First-principles data

According to HSE06, Hg2GeS4 (I-42m, #121) has a cell volume per atom of 25.7 Å3/atom. In the lab, KLi3PbO4 (P-1) shows a volume of 12.34 Å³/atom (diffraction). According to r2SCAN, KLi3PbO4 (potassium lithium lead oxide) (P-1, #2) has a cell volume per atom of 12.3 Å3/atom. At the r2SCAN level, Ti3TaC4 (Pm-3m) shows a cell volume per atom of 10.4 Å3/atom. At the r2SCAN+rVV10 level, AgZn2GaTe4 (Cm) shows a cell volume per atom of 29.2 Å3/atom. According to r2SCAN, ZnHfN2 (P3m1) has a cell volume per atom of 12.1 Å3/atom. At the vdW-DF3-opt2 level, MgSb2Te4 (R-3m) shows a cell volume per atom of 31.0 Å3/atom. At the optB86b-vdW level, the Ca-In compound CaIn2 (P63/mmc, #194) shows a cell volume per atom of 26.6 Å3/atom. According to r2SCAN+rVV10, BiRhS (bismuth rhodium sulfide) (P213, #198) has a cell volume per atom of 19.5 Å3/atom.